We ran PBE on beta-HGaO2 (Pmn21) and found that its crystal density is 5.175 g/cm^3, its average nearest-neighbor distance ⟨d$_{NN}$⟩ is 1.394 angstrom, its cell length a is 3.005 angstrom, its unit-cell edge length b is 4.393 angstrom, its unit cell dimension c is 4.994 angstrom and its Ga–neighbour distance averaged over the 6 closest atoms is 2.035 angstrom. As measured, HGaO2 (phase not stated) has a density of 5.23 g/cm³ (orthorhombic).
When trigonal Ga$_{3}$Al$_{3}$As$_{3}$SbP$_{2}$ (P31m, #157) is calculated with PBEsol (remark: doubtful), the ε$_{s}$ is 13.
When Al$_{\mathrm{Mn}}$ in monoclinic MnNi$_{3}$O$_{4}$ (manganese nickel oxide) (P2/m, #10) (on 1 of 4 sublattice sites) is calculated with r2SCAN, the net magnetic moment of the simulation cell (spin only) is 4.854 μ_B and the maximum local spin moment is 4.109 μ_B.
We ran PBEsol on TiMo3Ge8 (Pm) and found that its calculated band-gap energy is 0.0 eV.
We ran PBEsol on a (10$\bar{1}$0) slab of rhombohedral intermetallic RhCo (R$\bar{3}$m, #166) (slab thickness = 6.1 Å) (remark: doubtful: it includes the strain energy of another functional's geometry) and found that its surface formation energy is 2.8 J/m².
When rhombohedral LaAlO3 (R-3c) is calculated with PBE, the volume per atom is 11 Å^3/atom. As measured, LaAlO3 (R-3c) has a volume of 11.05 Å³/atom (diffraction).
When a (010) slab of monoclinic intermetallic MnPd$_{4}$Zn (P2$_{1}$/m, #11) (slab thickness = 6.2 Å) is calculated with LDA (remark: not the ground state), the vacuum work function is 4.8 eV.
We ran PBEsol on rhombohedral intermetallic Co$_{3}$Cu$_{3}$Al$_{2}$ (R$\bar{3}$m, #166) and found that its cell length a is 4.036 angstrom, its unit cell dimension c is 19.43 angstrom, its crystal density is 7.660 g/cm^3, its average nearest-neighbor distance ⟨d$_{NN}$⟩ is 2.406 angstrom and its closest atom–atom distance is 2.379 angstrom.